Computed values

Crystal & Symmetry & Case & Functional & Remark & Result & observed \\
\hline
LiCr2IO6 & R3 & - & HSE06 & - & calculated bandgap energy 3.44 eV & - \\
D022-TiNi$_{3}$ & - & - & BEEF-vdW & - & mean atomic volume 11.9 Å3/atom & TiNi3 (P63/mmc): volume = 11.67 Å³/atom (diffraction) \\
ilmenite-type LiNbO3 & R-3 & +2.25% uniaxial strain along [1-100] & PBEsol & - & mean atomic volume 11.1 Å3/atom & unstrained LiNbO3 (R-3): volume = 11.26 Å³/atom (diffraction) \\
Co1 Ge2 Ru1 Y1 & I$\bar{4}$m2 & - & MACE-MPA-0 (machine-learned potential) & - & lowest optical-branch frequency at the BZ center (negative for an imaginary mode) 74.74 cm⁻¹ & - \\
arsenic monoselenide & C2/c & at 3 GPa & r2SCAN+D3(BJ) & doubtful & electron effective mass m* 0.50 mₑ & - \\
Cs2 I6 Na1 Yb1 & Fm$\bar{3}$m & - & SevenNet-0 (machine-learned potential) & - & longitudinal wave velocity of the polycrystalline aggregate 1.854 km s⁻¹; shear sound speed (polycrystalline) 0.843 km s⁻¹; Θ$_{D}$ (elastic) 77.59 K & - \\
C1 Si1 Zr2 & P6$_{3}$/mmc & +1% biaxial strain in the (0001) plane & MACE-MPA-0 (machine-learned potential) & - & mean atomic volume 16.4 Å3/atom & - \\
Gd2 Mo2 O7 & C2/m & - & PBEsol & - & mean atomic volume 15.5 Å3/atom & - \\
AgCu6In & P-6m2 & - & PBEsol & doubtful & density of electronic states g(E) within roughly 0.2 eV on either side of the Fermi level 0.219 states/eV per atom & - \\
Mo1 Pt14 V1 & Imm2 & - & r2SCAN+rVV10 & doubtful: it includes the strain energy of another functional's geometry & formation energy per atom -0.14 eV/atom & - \\
Rh1 Sn1 Te1 & P2$_{1}$/c & - & sX-LDA & - & energy at which optical absorption first reaches 10 per micrometre 0.897 eV; reflectivity at 589 nm 50.61 %; refractive index at 589 nm 4.461; imaginary part of the refractive index at 589 nm 2.512; refractive index at 193 nm 1.246; imaginary part of the refractive index at 193 nm 2.147 & - \\
cubic potassium manganese chloride & - & at 4 GPa & PBEsol & - & mean atomic volume 21.8 Å3/atom & - \\
Ag3 Cd1 & Pm$\bar{3}$m & - & PBEsol & - & density of electronic states g(E) within roughly 0.2 eV on either side of the Fermi level 0.266 states/eV per atom; average v$_{F}$ 12.79 10⁵ m/s; modulus of rigidity (Hill average) 31.51 GPa; Young's modulus (Voigt–Reuss–Hill average) 86.10 GPa; elastic constant C$_{11}$ 128.8 GPa; elastic constant C$_{12}$ 96.55 GPa & - \\
orthorhombic barium metasilicate & - & - & r2SCAN & - & calculated minimum direct band gap 5.474 eV & - \\
Li3TaNb2Co3Al3 & Cc & - & r2SCAN & - & energy measured from that of the Imm2 ordering with an unlike-pair fraction of 100% 168.8 meV atom⁻¹ & - \\
Ni1 Zn7 & Fm$\bar{3}$m & -3.6% biaxial strain in the (111) plane, other dimensions held & LDA & - & density of electronic states g(E) within roughly 0.2 eV on either side of the Fermi level 0.252 states/eV per atom & - \\
K1 Na2 O4 P1 & I$\bar{4}$2m & - & MACE-MPA-0 (machine-learned potential) & - & mean atomic volume 14.6 Å3/atom & - \\
Fe6 Ge1 Tl1 & P4/mmm & - & r2SCAN & - & density of electronic states g(E) within roughly 0.2 eV on either side of the Fermi level 0.495 states/eV per atom; spin polarization around the Fermi energy -18.44 %; maximum local spin moment 2.797 Bohr magnetons & - \\
Ni1 Pd1 Sn6 & P$\bar{1}$ & - & SOGGA & - & density of electronic states g(E) within roughly 0.2 eV on either side of the Fermi level 0.469 states/eV per atom & - \\
Ag2 Au9 Cu1 & C2/m & +0.75% biaxial strain in the (100) plane & r2SCAN & - & density of electronic states g(E) within roughly 0.4 eV on either side of the Fermi level 0.256 states/eV per atom; strain energy per atom 0.989 meV atom⁻¹; mean biaxial stress (tension positive) 1.165 GPa & - \\
SiGeO4 & I-4 & - & HSE06 & doubtful: two programs disagree under PBEsol & ν$_{VRH}$ 0.129 & - \\
F6 K2 Mo1 & P$\bar{3}$m1 & - & PBEsol & - & density of electronic states g(E) within roughly 0.2 eV on either side of the Fermi level 0.836 states/eV per atom; spin polarization around the Fermi energy 100 %; maximum local spin moment 1.667 Bohr magnetons & - \\
Ag1 In1 Se4 Si1 & I$\bar{4}$ & - & PBEsol & - & formation energy per atom -0.40 eV/atom & - \\
Pt1 S1 Se3 V1 & P3m1 & - & LDA & - & total magnetic moment per atom 0.20 Bohr magnetons per atom & - \\